DFT results

monoclinic NiCo8Rh15S32 (space group C2/m) by HSE06 (remark: the magnetic order is undecided) => largest atomic moment 2.50 μB, magnetisation 0.01 T, lead of parallel spins over the best other order -25 meV per magnetic atom
triclinic Pd8TcSe15 (space group P1) by r2SCAN+rVV10 (remark: the magnetic order is undecided) => largest atomic moment 2.38 μB, magnetisation 0.07 T, lead of parallel spins over the best other order 0.0 meV per magnetic atom
La3WO7 (space group P21/m) by r2SCAN+U => largest atomic moment 0.41 μB, magnetisation 0.00 T, lead of parallel spins over the best other order -48 meV per magnetic atom
monoclinic La2ZnFeO6 (space group C2/m) by r2SCAN => largest atomic moment 3.12 μB, magnetisation 0.00 T, lead of parallel spins over the best other order -2 meV per magnetic atom
monoclinic ordered Ni5Sn0.5Ge0.5O10B2 (space group P2_1/m) by r2SCAN+U => largest atomic moment 1.70 μB, magnetisation 0.00 T, lead of parallel spins over the best other order -17 meV per magnetic atom
orthorhombic FeIr2 (space group Immm) by r2SCAN => largest atomic moment 3.00 μB, magnetisation 0.74 T, size of the spin polarisation at Fermi level 15 %, lead of parallel spins over the best other order 45 meV per magnetic atom
monoclinic Ca16RhSi7O32 (space group Cm) by r2SCAN => largest atomic moment 1.26 μB, magnetisation 0.05 T
orthorhombic MnFe3O5 (space group Cmcm) by r2SCAN+U+rVV10 (remark: the magnetic order is undecided) => largest atomic moment 4.14 μB, magnetisation 0.00 T, lead of parallel spins over the best other order -115 meV per magnetic atom
VZnAl2 (space group I4/mmm) by r2SCAN => largest atomic moment 1.24 μB, magnetisation 0.00 T, size of the spin polarisation at Fermi level 0.00 %, lead of parallel spins over the best other order -6 meV per magnetic atom
scheelite-type KRuO4 by HSE06 => largest atomic moment 0.38 μB, magnetisation 0.00 T, lead of parallel spins over the best other order -5 meV per magnetic atom [experiment: ordered moment 0.57 μB (for Ru, estimated from a single weak magnetic reflection, at 3.5 K, by neutron diffraction, on a powder)]
trirutile NiSb2O6 by r2SCAN+U+rVV10 => largest atomic moment 1.71 μB, magnetisation 0.00 T, lead of parallel spins over the best other order -6 meV per magnetic atom [experiment: ordered moment 1.6 μB (for Ni, 1.5 K, neutron powder diffraction)]
rhombohedral Zr2VAl3 (space group R-3m) by r2SCAN => largest atomic moment 2.08 μB, magnetisation 0.00 T, size of the spin polarisation at Fermi level 0.00 %, lead of parallel spins over the best other order -347 meV per magnetic atom
orthorhombic DyMn2SiC (space group Cmcm) by r2SCAN (remark: 4f moments left out) => largest atomic moment 2.22 μB, magnetisation 0.00 T, size of the spin polarisation at Fermi level 0.00 %, lead of parallel spins over the best other order -22 meV per magnetic atom
tetragonal ordered Fe3Sn0.5Si0.5 (space group P4/mmm) by r2SCAN => largest atomic moment 2.76 μB, magnetisation 1.74 T, size of the spin polarisation at Fermi level 45 %, lead of parallel spins over the best other order 43 meV per magnetic atom
monoclinic Ag12Zn12In11NbSe36 (space group Cm) by r2SCAN+rVV10 (remark: the magnetic order is undecided) => largest atomic moment 1.13 μB, magnetisation 0.01 T, lead of parallel spins over the best other order 0.0 meV per magnetic atom
tetragonal La4Pb2Bi (space group I-42d) by r2SCAN+rVV10 (remark: the magnetic order is undecided) => largest atomic moment 0.10 μB, magnetisation 0.04 T, size of the spin polarisation at Fermi level 49 %, lead of parallel spins over the best other order 3 meV per magnetic atom